Within BEEF-vdW, BaCu2Te2 in P-3m1 is found to have an average electron effective mass of 0.18 m_0.
ZrTaNb in P3m1 was studied in HSE, where its calculated band gap equals 0.00 eV.
half-Heusler CuMgSb was studied in DFT-LDA, where its volume per atom equals 18.8 Å^3/atom. Experiment gives CuMgSb (F-43m) a volume of 19.55 Å³/atom (diffraction).
Within vdW-DF-cx, rhombohedral SnAg5 in R32 is found to have a volume per atom of 18.1 Å^3/atom.
rhombohedral ZnCdMg2O4 in R-3m (under uniaxial strain of +2% in the [0001] direction) was studied in r²SCAN, where its volume per atom equals 10.4 Å^3/atom.
Within DSH, tetragonal ScBa2O3F in P4/nmm is found to have a calculated minimum direct band gap of 6.840 eV.
monoclinic AuMgF4 in P21/c was studied in GGA-PBEsol, where its volume per atom equals 12.5 Å^3/atom.
cubic In4As3Bi in P-43m was studied in GGA-PBEsol, where its E_f equals -0.10 eV per atom.
Ni4Sn5Ge3 in P-43m (+0.8% uniaxial strain along [001]) was studied in HISS, where its calculated band gap equals 0.00 eV.
rhombohedral BiSnInAu3 in R3 (shear strain of +1.8% between the [11-20] and [1-100] directions) was studied in r²SCAN (remark: without LO-TO splitting), where its highest optical phonon frequency at Γ equals 147 cm^-1.
Within HISS, tetragonal Rh2LaSi2N in I4/mmm ((100) biaxial strain, ε∥ = +4.5%, ε⊥ = 0) is found to have a density of states within about 0.2 eV of the Fermi energy of 0.271 states/eV per atom, a strain energy of 79.71 meV per atom and a half-trace of the in-plane stress tensor (compression negative) of 16.47 GPa.
Within HSE, rhombohedral Tl2FBr in R-3m is found to have a volume per atom of 29.3 Å^3/atom.
monoclinic In2S3 in C2/m was studied in DD-RSH-CAM, where its calculated minimum direct band gap equals 2.147 eV. In the lab, In2S3 (β, I41/amd) shows a smallest direct gap of 2.03 eV (300 K, optical).
rhombohedral Al3In2N5 in R-3m was studied in DD-PBE0, where its calculated minimum direct band gap equals 3.492 eV.
Within r2SCAN-L, hexagonal Ga2FeSi in P63/mmc is found to have a density of states within about 0.2 eV of the Fermi energy of 0.414 states/eV per atom.
Within GGA-PBEsol, tetragonal Pt2Mn3 in P4/mmm (ε = +2% along [100], all other strain components zero) (remark: not the ground state; doubtful) is found to have an average nearest-neighbor distance of 2.622 Å, a smallest first-neighbour distance of platinum of 2.661 Å and a largest Pt–ligand distance in the first coordination shell of 2.869 Å.
Ge2Bi2Se5 in R3m was studied in rev-vdW-DF2, where its E_f equals -0.32 eV per atom.
chalcopyrite MgSiAs2 (+3% (001) biaxial strain) was studied in HSE, where its volume per atom equals 23.7 Å^3/atom.
orthorhombic AuHgRbS2 in Cmme was studied in r2SCAN+SOC, where its hole effective mass (harmonic mean over directions) equals 0.762 m_0.
hexagonal CuCaSi2 in P63/mmc was studied in MACE-MPA-0 (machine-learned potential), where its compression modulus equals 72 GPa.
VAu4 in I4/mmm (-1.5% biaxial strain in the (001) plane) was studied in DFT-LDA, where its density of states within about 0.2 eV of the Fermi energy equals 0.585 states/eV per atom, its strain energy equals 2.913 meV per atom and its half-trace of the in-plane stress tensor (compression negative) equals -1.839 GPa.
tetragonal AlMoTi2 in P4/mmm was studied in r²SCAN, where its compression modulus equals 145 GPa.
orthorhombic PdNa2F3Br in Amm2 was studied in r²SCAN, where its E_f equals -2.00 eV per atom.
chalcopyrite InLiTe2 in I-42d (+2.4% (110) biaxial strain) was studied in PET-OMat-S (machine-learned potential), where its volume per atom equals 35.1 Å^3/atom.